First-principles data

Compound  Space group  System  Theory  Remark  Result  expt.
ordered Cd$_{0.2}$Hg$_{0.6}$Zn$_{0.2}$Se  #44  at 8 GPa  PET-OMAD-S (machine-learned potential)  without LO-TO splitting  top zone-centre optical mode 254 cm⁻¹  -
fluorite-type PtGa$_{2}$  #225  +1% uniaxial strain along [001]  PBEsol  -  electrical resistivity at 300 K 11.3 μΩ-cm  unstrained PtGa2 (Fm-3m): resistivity = 19.05 μΩ cm (single crystal, 293 K, four-probe)